Calculated properties

r2SCAN meta-GGA run on ordered In0.5Ga1.5O3 in #8 finished: calculated energy gap = 2.54 eV; vs lab value: In0.5Ga1.5O3 (alloy, monoclinic beta-Ga2O3 type (dominant), C2/m): band gap = 4.55 eV (film)